Computed values

BaCu in P63/mmc, (10-10) surface plane, 7.7 Å thick film
functional: DFT (PBE)
electron work function: 2.69 eV
experiment: BaCu (P63/mmc): work function = 2.5 eV

ordered Si0.5Ge1.5COS in P1
functional: DFT-LDA
CBM effective mass: 0.41 m_0

ordered Sn0.5Ge0.5 in P63mc
functional: PW91
V/N: 30.4 Å3/atom

TiTaC2 in R-3m, (11-20) surface plane, 6.2 Å thick film
functional: DFT (PBEsol)
average nearest-neighbor distance ⟨d_NN⟩: 2.077 Å
film thickness measured between the outermost atomic centers: 4.614 Å
shortest interatomic contact: 2.042 Å

NiAg in P4/mmm
functional: rSCAN
remark: doubtful: it includes the strain energy of another functional's geometry
alloy formation energy referenced to the Fm-3m phases of nickel and silver: 326.4 meV/atom

ordered Sc0.5In0.5N in P3m1, (11-20) surface plane, 7.1 Å thick film
functional: DFT (PBEsol)
average nearest-neighbor distance ⟨d_NN⟩: 2.055 Å
film thickness measured between the outermost atomic centers: 5.446 Å
shortest interatomic contact: 2.008 Å

ordered Ba4BiAs0.5P0.5 in Amm2
functional: DFT (PBEsol)
average DOS within approximately ±0.4 eV of the Fermi level: 0.619 states/eV per atom

α-Zr in P63/mmc, (0001) surface, 15.4 Å film
functional: RPBE
average DOS within approximately ±0.2 eV of the Fermi level: 1.367 states/eV per atom

TiRuNiAl in P4mm, (110) surface, 6.4 Å film
functional: DFT-LDA
remark: doubtful: it includes the strain energy of another functional's geometry
E_surf: 2.24 J/m²

sinoite (Si2N2O), neutral vacant silicon site, 30-atom supercell, elemental reference states
functional: AM05
remark: doubtful: it includes the strain energy of another functional's geometry
formation enthalpy: 12.89 eV

Ni3Cd3S4 in Pm, P substituting for S (next to 1 Ni), 25% P
functional: DFT (PBEsol)
cell parameter a: 7.100 Å
unit-cell edge length b: 3.897 Å
cell length c: 7.345 Å
average distance from the dopant atom to the nearest neighboring atom: 2.084 Å
lattice volume change on a per-atom basis: -0.643 %

IrPtSi2 in P21/m, (010) surface plane, 5.4 Å thick film
functional: PW91
remark: doubtful: it includes the strain energy of another functional's geometry
E_surf: 1.78 J/m²

TiNbC2 in P4/mmm, (110) surface plane, 6.6 Å thick film
functional: r2SCAN meta-GGA
E_surf: 1.58 J/m²

ordered Hg0.4Zn0.6S0.4Te0.6 in Cm, aluminum substituting for zinc (site 1 of 3), 1 in every 9 substituted
functional: DFT-LDA
remark: doubtful
cell spin magnetic moment: 0.000 μB
maximum site-projected spin moment: 0.000 μB

ordered MoS0.75Te0.25Se in Pm
functional: HSE06@PBE
calculated band gap E_g: 1.19 eV

ScRuP in P-62m
functional: DFT (PBEsol)
cell parameter a: 6.483 Å
cell length c: 3.606 Å

HfSiO4 in F-43m, (110) surface plane, 8.7 Å thick film
functional: DFT (PBE)
IP: 5.83 eV

Ga2SeS in R3m
functional: PBE+D3(BJ)
V/N: 23.1 Å3/atom

RhIrO4 in Cmmm
functional: DFT (PBEsol)
bulk modulus B: 281 GPa

SrZn2Sb2 in P-3m1, (11-20) surface, 4.5 Å film
functional: r2SCAN meta-GGA
electron affinity: 2.93 eV

ordered LaGa0.5Al0.5O3 in I4/m, (100) surface plane, 10.8 Å thick film
functional: HSE06@PBE
electron affinity: 2.37 eV

ordered Mg0.2Cd0.2Zn0.6Se in Imm2, (100) surface plane, 4.1 Å thick film
functional: HSEsol
calculated minimum vertical band gap: 3.133 eV

MgNiO2 in R-3m, neutral H interstitial, 28-atom cell
functional: AM05
calculated largest gap near E_F: 0.334 eV
calculated HOMO-LUMO energy gap ΔE_HL: 0.334 eV

MnAlO3 in P-1, fluorine substituting for oxygen (site 2 of 3), 1 in every 18 substituted
functional: r2SCAN+rVV10
remark: doubtful: it includes the strain energy of another functional's geometry
substitutional energy: -0.48 eV

PtAgCu2 in Pmm2, (110) surface, 8.8 Å film
functional: WC
remark: doubtful
average DOS within approximately ±0.2 eV of the Fermi level: 0.408 states/eV per atom

Pd3PtHg2Te6 in C2/m
functional: DFT (PBEsol)
average DOS within approximately ±0.4 eV of the Fermi level: 0.307 states/eV per atom
mixing energy relative to Pt2HgTe3 and Pd2HgTe3 in the P-3m1 structure: 1.403 meV/atom

NaCdSb in Pnma, (010) surface, 7.1 Å film
functional: DFT-LDA
remark: doubtful: it includes the strain energy of another functional's geometry
E_surf: 0.50 J/m²

WGeSi in Cmcm, (001) surface plane, 11.6 Å thick film
functional: DFT (PBE)
electron work function: 4.39 eV

wurtzite MgO in P63mc, (10-10) surface, 11.4 Å film
functional: LAK
remark: doubtful: it includes the strain energy of another functional's geometry
E_surf: 1.52 J/m²
experiment: MgO (Fm-3m): surface energy = 1.2 J/m² (experimental)

Ga2AlSbAs2 in Imm2
functional: SevenNet-0 (machine-learned potential)
heat of formation: -0.30 eV per atom

NbSi2C3 in P3m1, phosphorus substituting for carbon (next to 1 Nb and 3 Si), 1 in every 12 substituted
functional: rSCAN
average DOS within approximately ±0.4 eV of the Fermi level: 0.283 states/eV per atom

Co2NiSi6 in I4/mmm
functional: r2SCAN meta-GGA
cell parameter a: 3.765 Å
cell length c: 15.98 Å
crystal density: 5.059 g/cc
average nearest-neighbor distance ⟨d_NN⟩: 2.293 Å
shortest interatomic contact: 2.281 Å